Simulation summary

Formula; Space group; System; Functional; Remark; Result; lab value
PbSn3Te4; Cmmm; -; r2SCAN; -; incompressibility 43 GPa; -
TaMn4Al3; P4/mmm; (110) surface, 10.6 Å film; HSE06; doubtful: it includes the strain energy of another functional's geometry; surface energy per unit area 1.70 J m-2; -
α-GeS; -; ultrathin sheet, 4L; PBE0@PBE; -; calculated smallest direct gap 2.475 eV; bulk GeS (Pnma): smallest direct gap = 1.7 eV (single crystal, 20 K, photoreflectance)
Mg4STe3; Pmn21; Ga atom occupying a Mg lattice site (site 3 of 3), 1-in-16 replacement; r2SCAN; -; "net spin magnetization integrated over the cell 1 Bohr magnetons; maximum atom-resolved spin moment 0.243 Bohr magnetons"; -
Ti-In compound Ti5In3; Cmmm; neutral In self-interstitial, 32 atoms/cell; r2SCAN; -; maximum host-atom displacement 0.924 angstrom; -
yttrium scandium antimonide (YScSb2); P-3m1; (11-20) face, 12.6 Å thick film; HSE06; -; average DOS within approximately ±0.2 eV of the Fermi level 0.092 states/eV per atom; -
Na3FeSiCO7; P21/m; -; PBEsol; not the ground state; incompressibility 70 GPa; -
(0001) Ni surface; R-3m; 12.0 Å thick film; r2SCAN; -; work function 4.87 eV; Ni (Fm-3m): work function = 5.22 eV
La-Y-In compound LaY3In2; -; slab model of the (110) surface, approximately 9 Å in thickness, {10-10}-oriented in the parent hexagonal frame, gallium in place of the outermost indium; HSEsol; -; work function 3.58 eV; -
Au-Cu-Al compound Au6CuAl2; Fmmm; (001) face, 18.6 Å thick film; vdW-DF3-opt1; -; average DOS within approximately ±0.2 eV of the Fermi level 0.294 states/eV per atom; -
RbCrSe2; R3m; (11-20) surface, 3.8 Å film; PBEsol+DMFT; -; "maximum PM-phase persistent d-shell moment 3.175 Bohr magnetons; largest equal-time local magnetic moment of any d shell 3.429 Bohr magnetons"; -
yttrium scandium antimonide (Y4ScSb5); -; slab model of the (100) surface, t_film ≈ 14 Å, surface ∥ parent {310}_cubic, outermost Y → La; PBEsol; -; average DOS within approximately ±0.2 eV of the Fermi level 0.160 states/eV per atom; -
rock-salt ScN; Fm-3m; -; HISS+SOC; -; "calculated widest band gap in the vicinity of the Fermi level 1.450 eV; calculated E_gap (HOMO-LUMO) 1.450 eV"; band gap = 0.9 eV
SrB4O7; Pmn21; H atom occupying an O lattice site (site 3 of 4), 1-in-28 replacement; SevenNet-0 (machine-learned potential); -; substitution energy E_sub 5.13 eV; -
Sr-Au-Zn-Ga compound Sr2Au4Zn3Ga; P-4m2; neutral antisite Zn on the Au sublattice (site 1 of 3), 30-atom simulation cell, with respect to the elemental phases; PET-OMAD-S (machine-learned potential); doubtful; ΔEf 0.59 eV; -
calcium magnesium oxide (Ca6Mg2O); Fm-3m; (111) face, 5.8 Å thick film; PBEsol; -; surface energy per unit area 0.64 J m-2; -